Simulation summary

cubic Ni₂Ta₃Si (space group Fd3̄m, No. 227), at 5 GPa; PBEsol; lattice constant a: 10.99 Å; density: 13.78 g cm⁻³; mean nearest-neighbor separation: 2.502 Å; shortest Ni–neighbor distance in the first coordination shell: 2.373 Å; maximum distance from Ni to its first-shell neighbors: 2.706 Å; relative volume change: -2.124 %
rhombohedral Sn₂CdMgO₆ (space group R3, No. 146), (101̄0) plane strained biaxially by +1.5%, remaining dimensions unchanged; PBEsol+D3; calculated smallest direct gap: 1.595 eV
orthorhombic Zr₂PbSrO₆ (space group Pmm2, No. 25), -2.4% [010] uniaxial strain; MACE-MPA-0+D3(BJ) (machine-learned potential); strain energy E_s: 5.098 meV per atom; applied uniaxial stress (σ > 0 for tension): -4.421 GPa
orthorhombic Sn₂InCuO₆ (space group Pmm2, No. 25), -1.2% [001] uniaxial strain; HSE03; magnetic moment: 0.01 Bohr magnetons per atom
wurtzite cadmium monosulfide (space group P6₃mc, No. 186); PBE (remark: without LO-TO splitting); ω_max(Γ): 280 1/cm [experiment: CdS (F-43m): highest zone-centre phonon = 246 cm⁻¹ (film, 4.1 nm, 100 K, in situ resonant Raman)]
Si5GeN8 (space group Pm); PBE; volume: 10.9 Å³/atom
gamma-Ge3N4 (space group Fd-3m), +3% uniaxial strain along [001]; PBEsol; density: 6.404 g cm⁻³; mean nearest-neighbor separation: 1.935 Å; shortest N–neighbor distance in the first coordination shell: 1.914 Å; maximum distance from N to its first-shell neighbors: 2.037 Å; mean transverse strain ε_trans: -0.846 % [experiment: unstrained Ge3N4 (γ, spinel, Fd-3m): density = 6.57 g/cm³]
Ge2TiSbTe5 (space group P3m1), -3% uniaxial strain along [11-20]; rev-vdW-DF2 (remark: doubtful); average DOS within approximately ±0.2 eV of the Fermi level: 0.435 states/eV per atom; near-E_F spin polarization: 61.60 %
monoclinic WGeSiS₆ (space group P2, No. 3); HSE06@PBE; calculated smallest direct gap: 0.890 eV
hexagonal BaH₂ (barium dihydride) (space group P6̄2m, No. 189); PBE; volume: 18.3 Å³/atom [experiment: BaH2 (Pnma): volume = 18.54 Å³/atom (diffraction)]
GaAl2BAs4 (space group Cm), +0.8% uniaxial strain along [100]; PBEsol (remark: doubtful: the gap is so narrow that the bands may be inverted); average electron effective mass: 0.20 mₑ
orthorhombic TiTaSi₂ (space group Cmmm, No. 65), +1.6% equibiaxial strain in (010); LDA; volume: 14.8 Å³/atom